Computed values

With DFT (r2SCAN), we obtain for monoclinic Sc2RhGe2 (C2/m) a Sc 3d orbital occupancy per atom of 1.8, a normalized first moment of the occupied Sc 3d projected density of states about E_F of -2.04 eV, a Rh 4d orbital occupancy per atom of 8.4, a normalized first moment of the occupied Rh 4d projected density of states about E_F of -2.90 eV, a Ge 4s orbital occupancy per atom of 1.4 and a normalized first moment of the occupied Ge 4s projected density of states about E_F of -9.18 eV.
With hybrid DFT (HSE06), we obtain for orthorhombic TeO2 (tellurium(IV) oxide) (Pmc21) a computed smallest valence-to-conduction band separation at the same k-point of 4.31 eV, a computed band gap in the presence of spin-orbit coupling of 4.27 eV and a computed direct band gap with SOC of 4.29 eV. When TeO2 (alpha-TeO2 (paratellurite), P41212) is measured, the smallest direct gap is 3.79 eV (powder, diffuse reflectance spectroscopy). When TeO2 (amorphous) is measured, the optical gap is 3.79 eV (bulk glass).
Calculations on hexagonal MoRu3 (P-6m2) with DFT (r2SCAN) yield a wavelength of the dip in R(λ) of 600 nm and a reflectance at the dip of 66 %.
With DFT (r2SCAN), we obtain for orthorhombic Ni3IrCu2 (Fddd) a DOS at E_F with SOC of 0.89 per eV per atom and an E_coh with spin-orbit coupling of 4.60 eV per atom.